formula; symmetry; system; functional; remark; highest Γ-point phonon frequency [1/cm]; measured
WMoGe; P3m1; -; DFT-PBEsol; without LO-TO splitting; 241; -
Y2C; R-3m; -1.5% uniaxial strain along [0001]; DFT (r2SCAN); without LO-TO splitting; 401; -
rock-salt magnesium oxide; -; -; DFT-PBEsol; without LO-TO splitting; 386; highest zone-centre phonon 396 cm⁻¹ (rocksalt, single crystal, 300 K, infrared spectroscopic ellipsometry)
Lu; P63/mmc; -2% uniaxial strain along [0001]; PET-OMAD-S (machine-learned potential); without LO-TO splitting; 121; -
InGa₂AlAs₄; I-42m, No. 121; -; DFT-PBEsol; without LO-TO splitting; 362; -
2H-silver indium oxide; -; -; PET-OMAD-S (machine-learned potential); without LO-TO splitting; 640; AgInO2 (3-layer polytype, R-3m): highest zone-centre phonon 614 cm⁻¹ (powder, Raman)
B1 lead selenide; -; -; DFT-PBEsol; without LO-TO splitting; 49; zone-centre TO phonon 44 cm⁻¹ (NaCl type, 77 K)
L12 Ag3Mg; Pm-3m; -; PET-OMAD-S (machine-learned potential); without LO-TO splitting; 229; -
rutile-type zinc fluoride; -; at 6 GPa; DFT-PBEsol; without LO-TO splitting; 552; ZnF2 (P42/mnm) at ambient pressure: highest zone-centre phonon 522 cm⁻¹ (polarized Raman scattering at room temperature)
HfAu₂Al; Fm-3m, No. 225; -; DFT-PBEsol; without LO-TO splitting; 199; -
WTaC; R3m, No. 160; -; SevenNet-l3i5 (machine-learned potential); without LO-TO splitting; 506; -
ScInGaN₃; P3m1, No. 156; -; DFT-PBEsol; without LO-TO splitting; 619; -